DFT results

We ran DFT-PBEsol on TiNi$_2$Al [Fm$\bar{3}$m] and found that its mean atomic volume is 12.4 Å³ per atom.

We ran PET-OMat-S (machine-learned potential) on Cs2SeBr6 [Fm-3m] and found that its mean atomic volume is 38.6 Å³ per atom.

When rock-salt CrN [Fm-3m] is calculated with DFT (LDA) (remark: not the ground state), the mean atomic volume is 8.1 Å³ per atom. Measurements on it find a volume of 8.92 Å³/atom (diffraction).

When SrLi [Pm-3m] is calculated with SevenNet-l3i5 (machine-learned potential), the mean atomic volume is 38.3 Å³ per atom.

We ran MACE-MPA-0 (machine-learned potential) on ferroelectric LiNbO$_3$ [R3c] and found that its mean atomic volume is 11.2 Å³ per atom. Experiment gives LiNbO3 (R3c) a volume of 10.62 Å³/atom (300 K, diffraction).

We ran DFT-PBEsol on Ba$_2$SrIrO$_6$ [Fm$\bar{3}$m] (remark: not the ground state) and found that its mean atomic volume is 15.5 Å³ per atom. As measured, Ba2SrIrO6 (R-3m) has a volume of 15.63 Å³/atom (298 K, diffraction).

We ran LAK on YTaO$_4$ [Cmmm] and found that its mean atomic volume is 13.5 Å³ per atom. As measured, YTaO4 (P2/c) has a volume of 12.22 Å³/atom (diffraction).

When MgHg2Zn3Se6 [P31m] is calculated with PET-OMat-S+D3(BJ) (machine-learned potential), the mean atomic volume is 25.3 Å³ per atom.